First-principles data

The (20-1) facet of sodium mercury selenide Na2HgSe2 [C2/m] was studied in r²SCAN+rVV10, where its surface energy σ equals 0.30 J m-2.
the titanium nitride Ti6N7 [Cm] was studied in revTPSS, where its theoretical density equals 4.92 g/cc and its D(E_F) equals 0.27 per eV per atom.
Within r²SCAN, the thorium tungsten sulfide ThW6S8 [R-3] is found to have a B_0 of 110 GPa.
Within HSE, magnesium sulphide (MgS) [P63/mmc] is found to have an E_f of -1.58 eV/atom. Measurements on MgS (Fm-3m) find a formation enthalpy of -346 kJ/mol, or -1.793 eV/atom (298.15 K).
Within r²SCAN, the strontium lanthanum copper oxide Sr3LaCu2O8 [Amm2] is found to have a B_0 of 134 GPa.
In2SiF6 [Fm-3m] was studied in r²SCAN+rVV10, where its mean atomic volume equals 16.1 Å3/atom.
the hafnium titanium nitride HfTiN [Pmn21] was studied in r²SCAN, where its net spin moment equals 0.00 μB per atom.
Hf3SiN [Cmcm] was studied in r²SCAN, where its G equals 111 GPa and its elastic modulus equals 277 GPa.
Within HSE, Rb8BaLa6HfO16 [C2/m] is found to have a computed band gap of 4.37 eV.
Within HSE, BZT (barium zinc tantalate) is found to have a computed band gap of 5.03 eV.
the Mg-Nb-Ir-Zn compound MgNb2Ir2Zn3 [I-42d] was studied in r²SCAN, where its mean atomic volume equals 15.1 Å3/atom.
CaBr2 [Pa-3] was studied in r²SCAN+rVV10, where its E_f equals -2.28 eV/atom. Experimentally, CaBr2 (Pnnm) has a formation enthalpy of -682.8 kJ/mol.
Within r²SCAN, Pt2GaSi [Pmn21] is found to have a computed band gap of 0.00 eV.
Within r²SCAN+U, the calcium chromium vanadium oxide Ca4Cr3VO16 [C222] (remark: the magnetic order is undecided) is found to have a net spin moment of 0.04 μB per atom.
The (211) facet of inverse spinel NFO [P4122] was studied in r²SCAN (remark: may be polar), where its surface energy σ equals 1.51 J m-2.
The (011) facet of zinc phosphorus trisulfide (Zn2P2S6) [C2/m] was studied in r²SCAN, where its surface energy σ equals 0.14 J m-2.
HgCdGeS4 [I-4] was studied in DD-RSH-CAM, where its computed DD-RSH-CAM band gap equals 3.23 eV.
Within band alignment (HSE06, as a correction to r²SCAN), the (010) facet of fergusonite-type neodymium tantalate (against: SiC) (remark: 4f levels left out) is found to have an electron barrier height Φ_e from cubic SiC calculated with HSE06 of 1.83 eV, an E_v(cubic SiC) − E_v at the HSE06 level of 1.60 eV and a HSE06 limiting barrier height for carriers from cubic SiC at the most stable facet of 1.60 eV.
Within HSE, Sc2Al2C3 [R-3m] is found to have an E_f of -0.55 eV/atom.
beta-nickel(II) oxalate was studied in r²SCAN+U, where its E_f equals -1.30 eV/atom. In experiments on it, the formation enthalpy is -855.1 kJ/mol, or -1.266 eV/atom (powder).
KBa2O(AsO4) [I4/mcm] was studied in an estimate of Ce³⁺'s light (r²SCAN+U ΔSCF and a learned potential's force constants, scaled to measurement) (remark: in a strongly distorted host), where its predicted energy of the 5d–4f luminescence of Ce³⁺ equals 1.69 eV.
the cesium terbium sulfide CsTb5S8 [C2/m] was studied in r²SCAN+rVV10, where its G equals 23 GPa and its elastic modulus equals 59 GPa.
Within HSE, HgWO4 [Pca21] is found to have a computed band gap of 3.69 eV.
Within GGA-PBEsol, Hf2HgBBi2 [C2/m] is found to have a B_0 of 49 GPa.